Relaxed structures from a DFT study of Cr on Pb's site in PbS (Fm-3m)

They can include metastable forms and reference structures, such as a clean host or a free molecule. Learned potentials proposed many of the starting structures, and made any amorphous part.

A periodic cell (CrPb26S27, charge +4), relaxed in r2SCAN+rVV10:
54
Lattice="8.9129 0 -8.9129 0 8.9129 -8.9129 8.9129 8.9129 0" pbc="T T T"
S 11.89 11.879 -14.862
S 14.889 14.857 -14.899
Pb 14.933 17.816 -14.934
Pb 8.919 6.006 -14.779
Pb 11.865 8.904 -14.82
Pb 8.921 11.804 -14.784
Pb 14.837 11.883 -14.84
Pb 11.931 14.819 -14.838
S 8.935 8.905 -14.638
Pb 12.088 17.818 -12.087
S 12.023 8.903 -12.024
S 8.904 5.895 -11.868
S 5.995 8.898 -11.899
Pb 8.911 8.906 -11.933
Pb 14.82 8.904 -11.864
S 8.908 11.922 -11.869
Pb 11.944 11.907 -11.942
S 14.864 11.87 -11.888
Pb 8.932 14.814 -11.935
Pb 14.841 14.815 -11.924
S 11.862 14.852 -11.871
Cr 9.43 17.815 -9.432
S 2.636 8.903 -9.203
S 8.896 1.987 -8.895
Pb 3.035 5.9 -8.924
S 5.907 5.93 -8.935
S 11.867 5.89 -8.914
Pb 14.785 6.007 -8.915
Pb 8.879 6.063 -8.87
Pb 11.928 8.902 -8.909
S 14.633 8.905 -8.936
Pb 8.873 11.754 -8.874
Pb 14.786 11.802 -8.918
Pb 3.026 11.912 -8.929
S 5.903 11.88 -8.928
S 11.867 11.913 -8.908
S 8.894 15.818 -8.897
Pb 5.899 8.91 -8.846
S 8.709 8.906 -8.714
S 5.983 2.952 -5.98
S 2.969 5.938 -5.955
S 11.893 8.911 -5.995
Pb 3.013 2.994 -5.925
Pb 5.926 5.929 -5.921
S 8.925 5.931 -5.91
S 5.93 8.905 -5.932
Pb 8.846 8.907 -5.905
S 8.931 11.878 -5.906
S 2.954 2.956 -2.954
Pb 5.924 2.991 -3.011
Pb 3.031 5.9 -3.029
S 5.944 5.928 -2.981
Pb 8.93 11.911 -3.031
S 9.204 8.907 -2.638

A periodic cell (CrPb26S27, charge +4, atomic moments summing to 1.9 μB), relaxed in r2SCAN+rVV10:
54
Lattice="8.9129 0 -8.9129 0 8.9129 -8.9129 8.9129 8.9129 0" pbc="T T T"
Pb 14.918 14.91 -17.808
S 8.906 8.91 -15.293
Pb 8.915 5.982 -14.887
S 11.878 11.887 -14.866
Pb 14.835 11.879 -14.863
S 14.861 14.854 -14.869
Pb 5.969 5.953 -11.866
S 8.914 5.951 -11.878
S 5.948 8.914 -11.89
Pb 8.931 8.917 -11.896
S 11.872 8.913 -11.872
Pb 5.945 11.88 -11.889
S 8.915 11.873 -11.86
Pb 11.885 11.879 -11.908
S 14.867 11.886 -11.88
S 11.878 14.854 -11.884
Pb 8.939 14.908 -11.827
S 8.915 2.505 -8.919
Pb 2.948 5.981 -8.917
S 5.957 5.951 -8.921
Pb 8.93 5.981 -8.902
S 11.854 5.951 -8.917
S 2.545 8.909 -8.927
Pb 5.932 8.917 -8.9
S 8.916 8.914 -8.917
Pb 11.896 8.912 -8.931
S 15.289 8.916 -8.912
Pb 8.902 11.85 -8.929
Pb 14.885 11.846 -8.916
S 5.975 11.874 -8.92
S 11.873 11.875 -8.917
S 8.916 15.318 -8.92
Pb 5.951 0.001 -5.953
Pb 8.893 2.918 -6.006
S 5.951 2.972 -5.954
S 2.962 5.939 -5.957
S 8.914 5.952 -5.978
Pb 2.927 8.907 -5.992
S 5.957 8.912 -5.965
S 8.915 11.874 -5.96
Pb 11.865 11.874 -5.968
Pb 5.947 5.947 -5.926
Pb 11.887 5.948 -5.945
Pb 8.9 8.912 -5.931
S 11.882 8.911 -5.948
Pb 2.969 0.001 -2.968
S 2.967 2.972 -2.968
Pb 2.997 5.948 -2.97
S 5.951 5.939 -2.971
Pb 5.992 8.92 -2.928
Pb 8.917 11.845 -2.945
S 8.925 8.914 -2.55
Pb 2.912 2.916 -0.026
Cr 8.914 8.913 -0.005

A periodic cell (CrPb26S27, charge +2, atomic moments summing to 1.9 μB), relaxed in r2SCAN+rVV10:
54
Lattice="8.9129 0 -8.9129 0 8.9129 -8.9129 8.9129 8.9129 0" pbc="T T T"
S 8.926 8.909 -15.291
S 11.9 11.894 -14.85
Pb 11.895 14.861 -14.852
S 14.885 14.854 -14.899
Pb 5.951 5.947 -11.877
Pb 11.894 5.947 -11.877
S 8.889 5.957 -11.867
S 5.946 8.904 -11.885
Pb 8.923 8.918 -11.933
S 8.895 11.863 -11.862
Pb 11.881 11.883 -11.892
S 14.85 11.873 -11.898
S 11.845 14.855 -11.863
S 11.84 8.913 -11.848
Pb 8.923 14.908 -11.82
S 8.91 2.482 -8.922
Pb 5.993 2.928 -8.921
Pb 11.823 2.921 -8.922
Pb 2.933 5.988 -8.912
S 5.97 5.958 -8.941
Pb 8.925 5.979 -8.908
S 11.855 5.962 -8.902
S 2.548 8.91 -8.908
Pb 5.898 8.918 -8.91
S 8.916 8.915 -8.917
Pb 11.937 8.912 -8.92
S 15.282 8.913 -8.932
S 5.969 11.86 -8.937
Pb 8.911 11.854 -8.917
S 11.857 11.865 -8.896
Pb 6.009 14.907 -8.91
S 8.918 15.342 -8.918
Pb 5.97 0 -5.969
Pb 8.913 2.917 -6.008
S 5.978 2.97 -5.978
Pb 0.01 5.989 -5.99
S 8.93 5.961 -5.978
Pb 2.951 8.912 -5.967
S 5.988 8.912 -5.992
S 11.881 8.921 -5.956
Pb 5.942 11.882 -5.952
S 8.935 11.866 -5.973
S 2.977 5.949 -5.944
Pb 5.952 5.946 -5.939
Pb 8.915 8.915 -5.891
Pb 11.88 11.879 -5.949
Pb 2.951 0.002 -2.951
Pb 5.939 2.97 -2.976
S 5.93 5.931 -2.994
Pb 5.967 8.916 -2.951
Pb 0.001 2.925 -2.927
S 2.943 2.97 -2.942
S 8.9 8.913 -2.559
Cr 8.914 8.913 -0.009

A periodic cell (CrPb26S27, atomic moments summing to 3.4 μB), relaxed in r2SCAN+rVV10:
54
Lattice="8.9129 0 -8.9129 0 8.9129 -8.9129 8.9129 8.9129 0" pbc="T T T"
S 8.917 8.914 -15.232
Pb 5.98 8.912 -14.885
S 11.894 11.88 -14.856
S 14.86 14.863 -14.871
Pb 5.955 5.938 -11.877
S 8.906 5.953 -11.898
Pb 2.946 8.91 -11.857
S 5.953 8.912 -11.878
Pb 8.918 8.911 -11.876
S 11.842 8.913 -11.859
Pb 5.954 11.89 -11.877
S 8.912 11.87 -11.89
Pb 11.887 11.89 -11.888
S 14.849 11.877 -11.896
S 11.872 14.861 -11.888
Pb 8.914 2.959 -11.844
Pb 8.918 14.866 -11.843
S 8.916 2.923 -8.918
Pb 5.995 2.959 -8.919
Pb 11.842 2.955 -8.909
Pb 8.919 5.856 -8.915
S 5.937 5.958 -8.924
S 11.873 5.951 -8.922
S 2.538 8.91 -8.92
Pb 5.996 8.913 -8.915
S 8.916 8.917 -8.918
Pb 11.841 8.91 -8.915
S 15.287 8.916 -8.92
S 5.949 11.871 -8.918
S 11.886 11.867 -8.918
Pb 8.918 11.977 -8.914
Pb 5.996 14.871 -8.915
S 8.907 14.903 -8.924
Pb 11.843 14.872 -8.913
S 5.952 2.961 -5.955
Pb 8.925 2.96 -5.986
Pb 11.884 5.936 -5.95
S 8.913 5.953 -5.954
Pb 2.938 8.918 -5.985
S 5.983 8.914 -5.983
Pb 8.92 8.912 -5.952
S 11.871 8.913 -5.965
Pb 11.882 11.888 -5.95
Pb 8.921 14.87 -5.985
S 2.976 5.948 -5.947
Pb 5.955 5.939 -5.943
Pb 5.947 11.893 -5.947
S 8.915 11.871 -5.945
S 2.963 2.96 -2.968
Pb 2.975 5.937 -2.965
S 5.93 5.947 -2.986
Pb 5.986 8.915 -2.931
S 8.91 8.913 -2.608
Cr 8.912 8.914 -0.006

A periodic cell (CrPb26S27, charge +1, atomic moments summing to 2.7 μB), relaxed in r2SCAN+rVV10:
54
Lattice="8.9129 0 -8.9129 0 8.9129 -8.9129 8.9129 8.9129 0" pbc="T T T"
S 8.925 8.914 -15.286
Pb 5.967 8.911 -14.876
S 11.893 11.869 -14.856
Pb 14.855 11.9 -14.857
S 14.885 14.873 -14.9
Pb 11.898 14.846 -14.849
S 8.891 5.976 -11.869
S 5.949 8.907 -11.882
Pb 8.923 8.916 -11.928
S 8.9 11.845 -11.858
Pb 11.887 11.897 -11.891
S 14.85 11.861 -11.896
Pb 14.858 14.845 -11.886
S 11.847 14.872 -11.862
Pb 8.911 2.944 -11.834
S 11.834 8.913 -11.844
Pb 8.917 14.886 -11.827
S 8.915 2.49 -8.915
Pb 5.997 2.947 -8.924
Pb 11.831 2.942 -8.913
S 5.964 5.975 -8.938
Pb 8.923 5.967 -8.908
S 11.847 5.98 -8.912
S 2.55 8.913 -8.909
Pb 5.905 8.915 -8.916
S 8.916 8.915 -8.916
Pb 11.934 8.912 -8.919
S 15.275 8.914 -8.929
S 5.975 11.842 -8.929
S 11.859 11.848 -8.901
Pb 8.914 11.865 -8.918
Pb 6.005 14.887 -8.915
Pb 11.844 14.884 -8.905
S 8.911 15.335 -8.924
S 5.978 2.95 -5.979
Pb 8.921 2.943 -5.999
S 8.924 5.98 -5.985
Pb 2.955 8.91 -5.962
S 5.992 8.914 -5.997
S 11.876 8.92 -5.963
S 8.93 11.847 -5.974
Pb 8.928 14.884 -5.989
Pb 2.979 2.985 -5.94
Pb 5.946 5.931 -5.94
S 2.972 5.963 -5.949
Pb 8.917 8.913 -5.896
Pb 2.957 0.001 -2.955
Pb 5.941 2.98 -2.976
Pb 2.979 5.931 -2.972
S 5.93 5.954 -2.989
Pb 5.965 8.915 -2.954
S 2.943 2.952 -2.942
S 8.899 8.912 -2.562
Cr 8.913 8.913 -0.009

A periodic cell (CrPb26S27, charge +3, atomic moments summing to 0.8 μB), relaxed in r2SCAN+rVV10 with forces of up to 0.22 eV/Å left:
54
Lattice="8.9129 0 -8.9129 0 8.9129 -8.9129 8.9129 8.9129 0" pbc="T T T"
S 8.895 8.911 -15.391
Pb 8.915 5.977 -14.884
S 11.898 11.869 -14.851
Pb 14.846 11.903 -14.858
Pb 11.893 14.827 -14.852
S 14.888 14.875 -14.908
S 8.889 5.959 -11.87
S 5.949 8.909 -11.889
Pb 8.939 8.917 -11.893
S 11.89 8.912 -11.894
S 8.896 11.861 -11.861
Pb 11.889 11.903 -11.901
S 14.852 11.852 -11.895
Pb 14.857 14.832 -11.89
S 11.839 14.876 -11.859
Pb 8.923 14.895 -11.848
S 8.917 2.396 -8.917
Pb 5.974 2.939 -8.912
Pb 2.95 5.978 -8.918
S 5.962 5.958 -8.942
Pb 8.928 5.978 -8.906
S 11.854 5.959 -8.903
S 2.447 8.913 -8.937
Pb 5.938 8.921 -8.895
S 8.916 8.914 -8.917
Pb 11.895 8.908 -8.938
S 15.383 8.912 -8.902
S 5.971 11.864 -8.935
Pb 8.906 11.852 -8.921
S 11.863 11.866 -8.895
Pb 5.983 14.893 -8.912
S 8.911 15.43 -8.922
Pb 8.913 2.934 -5.981
S 5.987 2.95 -5.981
S 8.929 5.962 -5.98
Pb 2.939 8.918 -5.982
S 11.88 8.916 -5.953
S 8.936 11.863 -5.97
Pb 5.946 0 -5.946
Pb 2.978 2.998 -5.937
Pb 5.945 5.925 -5.931
S 2.976 5.972 -5.947
S 5.937 8.913 -5.946
Pb 8.896 8.911 -5.937
Pb 2.975 0.004 -2.973
Pb 5.939 3.001 -2.976
Pb 2.988 5.923 -2.974
S 5.929 5.956 -2.992
Pb 0.01 2.939 -2.945
S 2.939 2.95 -2.932
Pb 5.981 8.909 -2.939
S 8.934 8.914 -2.452
Pb 2.939 2.933 -0.009
Cr 8.913 8.913 -0.006

A periodic cell (CrPb26S27, atomic moments summing to 3.4 μB), relaxed in r2SCAN+rVV10:
54
Lattice="8.9129 0 -8.9129 0 8.9129 -8.9129 8.9129 8.9129 0" pbc="T T T"
Cr 8.889 8.896 -17.774
S 8.907 8.909 -14.952
Pb 8.928 5.975 -14.867
Pb 5.99 8.912 -14.859
Pb 8.93 11.852 -14.874
S 11.867 11.878 -14.89
S 14.849 14.86 -14.901
Pb 11.898 14.86 -14.845
Pb 8.905 8.912 -11.98
Pb 5.956 5.94 -11.872
S 8.872 5.933 -11.908
Pb 11.888 5.946 -11.87
S 5.894 8.905 -11.906
S 11.84 8.909 -11.904
Pb 5.956 11.882 -11.871
S 8.872 11.87 -11.91
Pb 11.888 11.88 -11.871
S 14.819 11.865 -11.914
S 11.835 14.86 -11.9
Pb 8.921 14.892 -11.844
S 8.908 8.914 -8.957
S 5.927 11.845 -8.95
S 8.89 2.526 -8.943
Pb 6.029 2.937 -8.902
Pb 11.836 2.938 -8.901
Pb 2.924 5.979 -8.901
S 5.937 5.955 -8.949
Pb 8.929 5.991 -8.904
S 11.842 5.963 -8.936
S 2.557 8.905 -8.921
Pb 5.963 8.916 -8.913
Pb 11.892 8.915 -8.904
S 15.219 8.898 -8.936
Pb 8.93 11.872 -8.899
S 11.833 11.852 -8.934
Pb 6.017 14.882 -8.903
S 8.896 15.264 -8.945
S 5.937 2.955 -5.989
S 2.954 5.948 -5.978
S 8.902 5.944 -6.003
S 5.934 8.908 -5.982
S 11.877 8.913 -5.978
S 8.904 11.878 -6.002
Pb 2.985 2.97 -5.93
Pb 5.963 5.944 -5.936
Pb 2.969 8.914 -5.95
Pb 8.933 8.916 -5.869
Pb 5.963 11.882 -5.933
S 2.921 2.955 -2.987
S 5.906 5.943 -2.999
S 8.878 8.904 -2.987
Pb 0.009 2.929 -2.922
Pb 5.971 8.911 -2.949
Pb 11.84 8.913 -2.937

A periodic cell (CrPb63S64, atomic moments summing to 3.4 μB), relaxed in r2SCAN+rVV10:
128
Lattice="-11.8838 0 11.8838 0 11.8838 11.8838 -11.8838 11.8838 0" pbc="T T T"
Pb -5.94 5.942 0.003
S -11.882 11.886 2.556
Pb -2.909 0.002 2.913
Pb -8.971 11.884 2.912
Pb -5.932 2.972 2.969
S -2.961 2.967 2.967
S -5.939 5.942 2.972
Pb -2.966 5.935 2.972
Pb -8.912 5.95 2.972
S -8.917 8.919 2.967
Pb -5.946 8.913 2.969
S -5.939 2.967 5.945
Pb -2.964 2.972 5.937
Pb -11.881 5.942 5.945
S -8.913 5.942 5.945
Pb -5.939 5.942 5.945
S -2.965 5.942 5.945
Pb -14.848 8.912 5.938
S -11.882 8.924 5.945
Pb -8.915 8.913 5.938
S -5.939 8.918 5.945
Pb -17.824 11.884 5.944
S -14.84 11.884 5.934
S -8.925 11.884 5.934
Pb -5.939 11.884 5.945
S -11.882 14.844 5.945
Pb -8.916 14.855 5.939
Pb -11.881 17.826 5.945
Pb -8.915 2.972 5.952
Pb -2.964 8.913 5.952
Pb -11.882 11.884 5.984
S -8.918 2.966 8.923
Pb -5.947 2.972 8.92
Pb -14.85 5.936 8.918
S -11.882 5.929 8.916
Pb -8.913 5.935 8.918
S -5.94 5.942 8.919
Pb -2.966 5.95 8.918
Pb -17.829 8.912 8.92
S -14.854 8.912 8.914
Pb -11.882 8.885 8.917
S -8.909 8.911 8.914
Pb -5.934 8.913 8.921
S -2.962 8.919 8.922
S -17.833 11.884 8.928
Pb -14.88 11.884 8.885
S -11.883 11.884 8.853
Pb -8.884 11.884 8.886
S -5.932 11.884 8.929
S -14.854 14.857 8.914
Pb -11.881 14.883 8.917
S -8.91 14.857 8.915
Pb -5.935 14.855 8.921
S -11.882 17.839 8.916
Pb -8.913 17.832 8.918
Pb -11.881 2.938 8.964
Pb -20.855 11.885 8.976
Pb -2.908 11.883 8.977
Pb -11.882 20.83 8.965
Cr -11.881 0.007 11.888
Pb -14.804 2.938 11.888
Pb -8.96 2.937 11.885
S -11.881 2.97 11.886
S -14.852 5.929 11.887
Pb -11.882 5.899 11.886
S -8.912 5.929 11.887
S -17.823 8.924 11.887
Pb -14.85 8.883 11.886
S -11.882 8.948 11.886
Pb -8.913 8.883 11.887
S -5.942 8.925 11.887
S -21.222 11.885 11.886
Pb -17.774 11.884 11.886
S -14.915 11.884 11.886
Pb -11.881 11.884 11.887
S -8.85 11.884 11.886
Pb -5.989 11.884 11.886
S -2.541 11.885 11.887
S -17.822 14.844 11.886
S -11.881 14.82 11.886
S -5.941 14.844 11.887
Pb -14.85 14.886 11.887
Pb -8.913 14.885 11.886
Pb -17.823 17.826 11.887
S -14.852 17.84 11.886
S -8.912 17.84 11.887
Pb -11.882 17.87 11.886
Pb -14.802 20.832 11.886
S -11.882 20.799 11.886
Pb -8.96 20.831 11.887
Pb -11.882 2.939 14.809
S -17.832 11.884 14.843
S -5.931 11.885 14.844
Pb -11.881 20.831 14.808
S -11.881 5.93 14.857
S -14.853 8.912 14.859
Pb -11.881 8.885 14.856
S -8.909 8.912 14.86
Pb -14.879 11.885 14.887
S -11.882 11.885 14.919
Pb -8.883 11.884 14.888
S -20.801 14.85 14.851
Pb -17.828 14.855 14.852
S -14.853 14.857 14.859
Pb -11.882 14.883 14.856
S -8.909 14.857 14.86
Pb -20.796 17.819 14.855
S -17.823 17.826 14.856
Pb -14.85 17.832 14.855
S -11.881 17.839 14.857
Pb -17.817 20.796 14.853
S -14.845 20.803 14.85
S -11.881 8.924 17.827
S -14.838 11.884 17.838
Pb -11.882 11.884 17.788
S -8.925 11.884 17.838
S -17.823 14.85 17.829
S -11.881 14.844 17.827
Pb -14.847 14.855 17.834
S -20.797 17.826 17.829
Pb -17.823 17.826 17.829
S -14.849 17.826 17.829
Pb -20.798 20.796 17.835
S -17.823 20.802 17.828
S -14.845 14.85 20.807
S -17.824 17.826 20.803
S -20.802 20.802 20.807
S -11.882 11.885 21.217

A periodic cell (CrPb63S64, charge +1, atomic moments summing to 2.7 μB), relaxed in r2SCAN+rVV10:
128
Lattice="-11.8838 0 11.8838 0 11.8838 11.8838 -11.8838 11.8838 0" pbc="T T T"
Pb -5.94 5.943 0.001
Pb -8.958 8.954 0.003
S -11.884 11.885 2.524
Pb -11.88 8.954 2.925
Pb -14.809 11.883 2.927
Pb -8.955 11.882 2.928
Pb -5.936 2.97 2.975
S -2.964 2.964 2.966
Pb -8.911 5.948 2.971
S -5.938 5.942 2.967
Pb -2.966 5.938 2.971
S -8.915 8.918 2.968
Pb -5.944 8.916 2.976
Pb -5.94 0 5.942
Pb -8.907 2.969 5.947
S -5.939 2.968 5.942
Pb -2.973 2.971 5.939
Pb -11.882 5.943 5.943
S -8.915 5.942 5.945
Pb -5.939 5.942 5.943
S -2.963 5.943 5.942
S -11.882 8.93 5.934
Pb -8.907 8.918 5.939
S -5.938 8.915 5.944
Pb -2.972 8.916 5.946
S -14.834 11.885 5.929
S -8.932 11.885 5.933
Pb -5.941 11.884 5.943
S -11.882 14.837 5.934
Pb -11.882 17.826 5.943
Pb -11.88 11.883 6.01
S -8.916 2.964 8.919
Pb -5.944 2.971 8.909
Pb -14.852 5.936 8.914
S -11.883 5.934 8.932
Pb -8.912 5.938 8.917
S -5.94 5.943 8.919
Pb -2.967 5.947 8.915
S -14.851 8.914 8.915
Pb -11.882 8.879 8.884
S -8.913 8.913 8.917
Pb -5.937 8.918 8.911
S -2.964 8.919 8.918
S -17.838 11.884 8.932
Pb -14.891 11.886 8.877
S -11.882 11.884 8.87
Pb -8.873 11.884 8.876
S -5.932 11.884 8.934
S -14.853 14.855 8.913
Pb -11.884 14.89 8.884
S -8.914 14.856 8.916
S -11.882 17.835 8.932
Pb -8.955 0 8.957
Pb -11.884 2.93 8.962
Pb -11.882 20.838 8.965
S -11.883 2.526 11.884
Pb -14.805 2.93 11.881
Pb -8.962 2.93 11.885
S -14.835 5.934 11.884
S -8.928 5.933 11.886
Pb -5.94 5.943 11.885
Pb -11.88 6.008 11.886
S -17.832 8.93 11.884
Pb -14.882 8.881 11.885
S -11.883 8.87 11.883
Pb -8.881 8.878 11.887
S -5.932 8.931 11.886
Cr -23.765 11.884 11.884
S -21.241 11.884 11.882
Pb -17.756 11.883 11.886
S -14.897 11.884 11.884
Pb -11.882 11.885 11.887
S -8.868 11.884 11.884
Pb -6.008 11.885 11.883
S -2.524 11.884 11.887
S -17.833 14.837 11.883
S -5.932 14.838 11.885
Pb -14.882 14.889 11.883
S -11.881 14.899 11.884
Pb -8.881 14.889 11.885
S -14.835 17.835 11.883
Pb -11.882 17.76 11.885
S -8.928 17.835 11.886
Pb -14.802 20.838 11.885
S -11.881 21.241 11.886
Pb -11.88 2.931 14.806
S -11.88 5.934 14.838
S -17.833 11.884 14.835
S -5.926 11.884 14.836
S -11.88 17.834 14.838
S -14.85 8.913 14.854
Pb -11.88 8.878 14.885
S -8.909 8.913 14.857
Pb -14.889 11.885 14.891
S -11.882 11.884 14.898
Pb -8.873 11.884 14.894
S -20.799 14.849 14.851
Pb -17.827 14.852 14.859
S -14.851 14.856 14.853
Pb -11.882 14.888 14.885
S -8.912 14.855 14.855
Pb -20.796 17.821 14.854
S -17.822 17.826 14.851
Pb -14.85 17.831 14.854
Pb -17.818 20.798 14.86
S -14.846 20.804 14.851
S -11.88 8.931 17.835
S -14.832 11.884 17.835
Pb -11.882 11.886 17.759
S -8.93 11.883 17.84
S -11.881 14.838 17.835
Pb -20.791 14.851 17.824
S -17.824 14.853 17.826
Pb -14.857 14.852 17.83
S -20.799 17.826 17.828
Pb -17.822 17.826 17.827
S -14.846 17.826 17.826
Pb -20.79 20.798 17.832
S -17.823 20.8 17.827
Pb -14.855 20.797 17.821
Pb -14.809 11.886 20.843
Pb -17.82 14.851 20.794
S -14.849 14.851 20.801
Pb -20.796 17.831 20.8
S -17.825 17.826 20.803
S -20.8 20.804 20.804
Pb -17.829 20.797 20.794
S -11.88 11.884 21.242

A periodic cell (CrPb63S64, atomic moments summing to 3.4 μB), relaxed in r2SCAN+rVV10:
128
Lattice="-11.8838 0 11.8838 0 11.8838 11.8838 -11.8838 11.8838 0" pbc="T T T"
Pb -2.899 2.913 0.023
Pb -5.926 5.944 0.023
Pb -8.953 8.976 0.021
Cr -11.877 11.885 0.058
Pb -5.92 2.971 2.994
S -2.95 2.968 2.988
Pb -8.898 5.949 2.993
S -5.926 5.944 2.99
Pb -2.951 5.939 2.994
S -8.902 8.918 2.987
Pb -5.93 8.918 2.994
Pb -11.867 8.962 2.966
Pb -14.786 11.885 2.964
S -11.869 11.885 2.968
Pb -8.943 11.886 2.961
Pb -11.867 14.809 2.966
Pb -11.873 11.886 5.925
S -8.902 11.886 5.945
Pb -8.9 2.972 5.968
S -5.928 2.973 5.962
Pb -11.869 5.941 5.965
S -8.897 5.944 5.962
Pb -5.926 5.944 5.964
S -2.956 5.944 5.962
Pb -14.84 8.913 5.959
S -11.87 8.916 5.951
Pb -8.899 8.918 5.959
S -5.928 8.914 5.962
Pb -2.954 8.918 5.967
Pb -17.814 11.885 5.964
S -14.841 11.885 5.95
Pb -5.925 11.886 5.963
Pb -14.84 14.858 5.959
S -11.87 14.856 5.951
Pb -8.899 14.854 5.959
Pb -11.869 17.831 5.965
S -8.904 2.968 8.937
Pb -14.836 5.936 8.933
S -11.87 5.942 8.942
Pb -8.903 5.938 8.933
S -5.928 5.944 8.937
Pb -17.818 8.918 8.932
S -14.845 8.911 8.933
Pb -11.869 8.916 8.908
S -8.896 8.911 8.933
Pb -5.921 8.92 8.933
S -2.953 8.918 8.937
S -17.813 11.886 8.945
Pb -14.841 11.886 8.906
Pb -8.897 11.886 8.909
S -5.929 11.886 8.945
Pb -17.817 14.853 8.933
S -14.844 14.86 8.933
Pb -11.869 14.857 8.907
S -8.896 14.86 8.933
Pb -5.921 14.852 8.933
Pb -14.836 17.835 8.932
S -11.87 17.829 8.942
Pb -8.902 17.834 8.933
Pb -11.871 2.922 8.967
Pb -20.838 11.886 8.968
S -11.868 11.885 8.95
S -11.872 2.559 11.904
S -14.829 5.934 11.904
S -8.908 5.934 11.905
Pb -11.868 5.994 11.905
S -17.818 8.928 11.905
Pb -14.864 8.89 11.904
S -11.87 8.867 11.902
Pb -8.87 8.888 11.904
S -5.922 8.929 11.904
S -21.212 11.885 11.908
Pb -17.758 11.886 11.899
S -14.899 11.885 11.906
Pb -11.866 11.888 11.904
S -8.844 11.885 11.896
Pb -5.976 11.886 11.908
S -2.541 11.885 11.9
Pb -20.836 14.797 11.905
S -17.819 14.844 11.905
S -5.922 14.843 11.905
Pb -14.865 14.885 11.904
S -11.87 14.904 11.903
Pb -8.87 14.885 11.904
Pb -17.81 17.829 11.906
S -14.829 17.837 11.904
Pb -11.868 17.781 11.904
S -8.909 17.837 11.905
Pb -14.783 20.859 11.907
S -11.872 21.208 11.905
S -11.874 11.886 14.827
S -11.867 5.945 14.865
S -14.841 8.911 14.875
Pb -11.867 8.919 14.903
S -8.895 8.913 14.874
S -17.81 11.886 14.86
Pb -14.835 11.886 14.898
Pb -8.898 11.886 14.903
S -5.932 11.886 14.86
S -20.786 14.853 14.872
Pb -17.814 14.853 14.877
S -14.841 14.86 14.875
Pb -11.867 14.854 14.904
S -8.895 14.859 14.874
Pb -20.782 17.823 14.877
S -17.809 17.827 14.874
Pb -14.835 17.832 14.879
S -11.867 17.827 14.864
Pb -17.804 20.8 14.878
S -14.834 20.803 14.871
S -17.811 14.856 17.846
S -20.781 17.827 17.846
Pb -17.81 17.827 17.848
S -14.84 17.827 17.846
S -17.812 20.798 17.846
S -11.87 8.915 17.855
S -14.841 11.885 17.857
Pb -11.866 11.885 17.882
S -8.899 11.885 17.853
Pb -14.837 14.853 17.852
S -11.87 14.856 17.856
Pb -20.783 20.8 17.851
S -11.875 11.886 20.796
S -14.837 14.853 20.821
S -17.812 17.827 20.821
Pb -23.755 20.85 20.85
S -20.788 20.804 20.821
Pb -14.791 11.886 20.851

A periodic cell (CrPb26S27, charge +1, net moment 3 μB), relaxed in HSE06:
54
Lattice="8.9129 0 -8.9129 0 8.9129 -8.9129 8.9129 8.9129 0" pbc="T T T"
S 8.924 8.912 -15.288
Pb 5.969 8.914 -14.879
S 11.891 11.873 -14.856
Pb 11.893 14.851 -14.852
S 14.883 14.872 -14.9
Pb 5.952 5.94 -11.88
S 8.893 5.971 -11.87
Pb 2.955 8.914 -11.864
S 5.941 8.908 -11.888
Pb 8.922 8.915 -11.906
S 8.9 11.848 -11.855
Pb 11.886 11.891 -11.889
S 14.853 11.863 -11.892
S 11.845 14.872 -11.864
Pb 8.914 2.939 -11.835
S 11.835 8.912 -11.847
Pb 8.92 14.894 -11.825
S 8.916 2.485 -8.917
Pb 5.997 2.938 -8.918
Pb 11.832 2.933 -8.915
S 5.963 5.97 -8.94
Pb 8.924 5.99 -8.908
S 11.845 5.976 -8.91
S 2.546 8.913 -8.911
Pb 5.926 8.915 -8.913
S 8.916 8.914 -8.918
Pb 11.913 8.914 -8.917
S 15.279 8.912 -8.928
S 5.977 11.848 -8.932
Pb 8.916 11.842 -8.917
S 11.859 11.853 -8.903
Pb 6.007 14.894 -8.912
Pb 11.842 14.89 -8.91
S 8.909 15.34 -8.924
Pb 8.918 2.933 -6.001
S 5.977 2.953 -5.979
Pb 0.011 5.977 -5.989
S 2.97 5.962 -5.952
S 8.924 5.976 -5.989
Pb 2.951 8.913 -5.968
S 5.989 8.912 -5.994
S 11.882 8.917 -5.955
S 8.93 11.853 -5.974
Pb 2.975 2.975 -5.946
Pb 5.951 5.937 -5.94
Pb 8.916 8.914 -5.92
Pb 5.944 11.891 -5.946
Pb 5.945 2.976 -2.974
Pb 2.98 5.937 -2.968
S 5.932 5.952 -2.987
S 2.94 2.953 -2.943
Pb 5.97 8.915 -2.95
S 8.901 8.913 -2.556
Cr 8.914 8.913 -0.007

A periodic cell (CrPb26S27, net moment 4 μB), relaxed in HSE06:
54
Lattice="8.9129 0 -8.9129 0 8.9129 -8.9129 8.9129 8.9129 0" pbc="T T T"
S 8.916 8.913 -15.228
Pb 5.985 8.913 -14.894
S 11.885 11.877 -14.863
S 14.865 14.864 -14.88
Pb 5.957 5.946 -11.874
Pb 11.886 5.948 -11.874
S 8.906 5.956 -11.892
S 5.946 8.912 -11.885
Pb 8.919 8.914 -11.866
S 11.838 8.912 -11.856
Pb 5.957 11.881 -11.873
S 8.911 11.871 -11.884
Pb 11.882 11.88 -11.88
S 14.854 11.874 -11.889
S 11.864 14.863 -11.882
Pb 8.914 2.963 -11.836
Pb 2.94 8.912 -11.847
Pb 8.919 14.865 -11.835
Pb 6 2.96 -8.919
S 8.916 2.987 -8.918
Pb 11.836 2.959 -8.91
Pb 8.921 5.863 -8.913
S 5.942 5.958 -8.925
S 11.869 5.952 -8.922
S 2.577 8.912 -8.919
Pb 5.999 8.914 -8.915
S 8.916 8.913 -8.918
Pb 11.839 8.914 -8.915
S 15.25 8.915 -8.921
S 5.952 11.872 -8.92
S 11.878 11.867 -8.919
Pb 8.917 11.962 -8.914
S 8.908 14.836 -8.924
Pb 6.003 14.868 -8.914
Pb 11.839 14.87 -8.912
S 5.959 2.961 -5.962
Pb 8.924 2.962 -5.993
Pb 11.883 5.944 -5.952
S 2.967 5.951 -5.956
S 8.913 5.954 -5.959
Pb 2.928 8.915 -5.995
S 5.984 8.913 -5.987
Pb 8.919 8.914 -5.962
S 11.876 8.912 -5.959
Pb 5.953 11.881 -5.951
S 8.915 11.87 -5.952
Pb 11.881 11.88 -5.954
Pb 8.922 14.867 -5.991
Pb 5.959 5.949 -5.949
S 2.956 2.96 -2.963
S 5.937 5.949 -2.981
Pb 5.996 8.915 -2.92
S 8.909 8.914 -2.613
Cr 8.914 8.913 -0.006
